Calculated properties

## B4SbAsP2 (Pm, no. 6), SL with (m, n) = (1, 1)
MS2 results
remark: doubtful: it includes the strain energy of another functional's geometry
formation energy per atom: -0.1 eV/atom

## CsTlPdSe2 (Imm2, no. 44)
DFT-HSE06 results
formation energy per atom: -0.7 eV/atom

## alpha-cristobalite germanium dioxide
PET-OMat-S+D3(BJ) (machine-learned potential) results
volume: 15 Å³/atom
expt.: GeO2 (P42/mnm): volume 9.20 Å³/atom (diffraction)

## rhombohedral potassium niobate
DFT-PBEsol results
volume: 13 Å³/atom
expt.: KNbO3 (P4mm): volume 12.98 Å³/atom (diffraction)

## Nb2S3 (P2_1/m, no. 11)
DFT-HSE06 results
formation energy per atom: -1.2 eV/atom

## ordered BiTa0.5Nb0.5O4 (P2, no. 3), SL with (m, n) = (1, 1)
MS2 results
remark: doubtful: it includes the strain energy of another functional's geometry
formation energy per atom: -2.2 eV/atom

## Sr2Mg4CuAu (Amm2), 1 + 1 superlattice
PET-MAD-S 1.6 (machine-learned potential) results
Debye temperature from elastic wave velocities: 236.6 K

## ordered CrHf0.5Zr0.5TaC3 (Pmn2_1, no. 31), SL with (m, n) = (2, 2)
DFT-PBEsol results
remark: not the ground state
formation energy per atom: -0.4 eV/atom